Computed values

V5Fe (Cmmm, #65) / r2SCAN / Fe-site Vzz: 1.94 ×10²¹ V/m² / EFG asymmetry (Fe): 0.39
C14 Laves phase TiCr2 / r2SCAN / Ti-site Vzz: 0.69 ×10²¹ V/m² / EFG asymmetry (Ti): 0.00 / magnitude of the Ti quadrupole coupling constant: 4.10 MHz / highest Ti NQR frequency: 0.880 MHz
TaNb14Ir (Cmmm) / r2SCAN / Ta-site Vzz: 16.8 ×10²¹ V/m² / EFG asymmetry (Ta): 0.42 / magnitude of the Ta quadrupole coupling constant: 1284 MHz / highest Ta NQR frequency: 270 MHz
hexagonal LaCl3 (P6_3/m, #176) / r²SCAN+rVV10 / La-site Vzz: -2.89 ×10²¹ V/m² / EFG asymmetry (La): 0.00 / magnitude of the La quadrupole coupling constant: 14.4 MHz / highest La NQR frequency: 3.08 MHz / Cl-site Vzz: -3.89 ×10²¹ V/m² / EFG asymmetry (Cl): 0.52; vs observed: field gradient asymmetry 0.49 (for Cl, at about 293 K, by solid-state NMR, on a powder)